DFT results

We ran r2SCAN+rVV10 on Sc2HfSb3 (I4/mmm) and found that its atomic volume is 24.7 Å³ per atom.
When Lu2Co7 (R-3m) is calculated with r2SCAN meta-GGA, the atomic volume is 13.8 Å³ per atom.
When ScCo2NiB (P4/mmm) is calculated with r2SCAN meta-GGA, the atomic volume is 11.6 Å³ per atom.
When CoSbAs (Pmn21) is calculated with r2SCAN meta-GGA, the atomic volume is 17.7 Å³ per atom.
When Cr4PuS8 (R-3m) is calculated with r2SCAN meta-GGA, the atomic volume is 19.9 Å³ per atom.
We ran r2SCAN+rVV10 on BiTeAt (P3m1) and found that its atomic volume is 39.4 Å³ per atom.
We ran r2SCAN+U on RbAcCoO4 (P21/m) and found that its atomic volume is 19.1 Å³ per atom.
We ran r2SCAN meta-GGA on SrSnSi (C2/m) and found that its atomic volume is 28.4 Å³ per atom.
When SrPb(CN2)Cl2 (Cm) is calculated with r2SCAN meta-GGA, the atomic volume is 21.4 Å³ per atom.
When KSrInBr6 (P-31c) is calculated with r2SCAN+rVV10, the atomic volume is 35.7 Å³ per atom.
We ran r2SCAN+U on Ca2MoO4F (C2/m) and found that its atomic volume is 11.9 Å³ per atom.
When Y2Pt3InSi4 (P-4m2) is calculated with r2SCAN meta-GGA, the atomic volume is 17.9 Å³ per atom.
When Ti3NbGa2 (P-3m1) is calculated with r2SCAN meta-GGA, the atomic volume is 16.1 Å³ per atom.
When Mg4CrPd15 (P4/mmm) is calculated with r2SCAN meta-GGA, the atomic volume is 15.1 Å³ per atom.
When C14H8Cd3N10S6 (P-1) is calculated with r2SCAN+rVV10, the atomic volume is 14.8 Å³ per atom. Experimentally, it has a volume of 15.24 Å³/atom (293 K, diffraction).
We ran r2SCAN+U+rVV10 on Ag2Cu(SeO3)2 (C2/m) and found that its atomic volume is 14.7 Å³ per atom.
When KCoP3O9 (P-6c2) is calculated with r2SCAN+U, the atomic volume is 13.4 Å³ per atom. Experimentally, KCoP3O9 (P-6c2) has a volume of 13.25 Å³/atom (298 K, diffraction).
We ran r2SCAN meta-GGA on HfMn (Pm-3m) and found that its atomic volume is 17.8 Å³ per atom.
We ran r2SCAN+rVV10 on NiTiSnSe3 (P21/m) and found that its atomic volume is 20.9 Å³ per atom.
We ran r2SCAN+rVV10 on Cs4PrAc3S8 (R-3m) and found that its atomic volume is 33.8 Å³ per atom.
When Ba6P2I3Cl (C2/m) is calculated with r2SCAN+rVV10, the atomic volume is 38.2 Å³ per atom.
When La5CoSb2 (Pbam) is calculated with r2SCAN+rVV10, the atomic volume is 30.5 Å³ per atom.
We ran r2SCAN meta-GGA on ScNi8In3 (P3m1) and found that its atomic volume is 13.5 Å³ per atom.
When Sc3CuZn2 (P4/mmm) is calculated with r2SCAN meta-GGA, the atomic volume is 18.0 Å³ per atom.